- FeGa$_5$La (P4/mmm): PBEsol (remark: not the ground state; doubtful) volume 18.2 Å^3/atom
- cubic perovskite BaFeO$_3$: MACE-MPA-0 (machine-learned potential) volume 13.1 Å^3/atom; vs experiment: BaFeO3 (R3m): volume 13.08 Å³/atom (293 K, diffraction)
- BrGeP (P6$_3$mc), at 3 GPa: PBEsol+D3(BJ) volume 20.1 Å^3/atom
- Ba$_2$BiLi$_2$Sb (P$\bar{6}$m2): HSE06 volume 32.5 Å^3/atom
- AuSn4InSb4 (P2): PET-OMAD-S (machine-learned potential) volume 26.4 Å^3/atom
- FeNiPd (I4mm): HISS (remark: doubtful: it relaxed to a cell whose proportions differ from the given one's by over 8%) volume 13.9 Å^3/atom
- Ag$_5$Hf (P4/mmm): PBEsol volume 17.3 Å^3/atom
- CuScSe$_4$Sn (Imma): PBEsol volume 23.2 Å^3/atom